Calculated properties

HSE run on PtNi [R-3m] finished: density of states within about 0.2 eV of the Fermi energy = 0.283 states/eV per atom, degree of spin polarisation around EF = 1.43 %, largest local magnetic moment (spin contribution) = 1.173 μB; vs measured: Ni0.5Pt0.5 (alloy, Fm-3m): ordered moment 0.28 μB (for Ni, magnetic diffuse neutron scattering)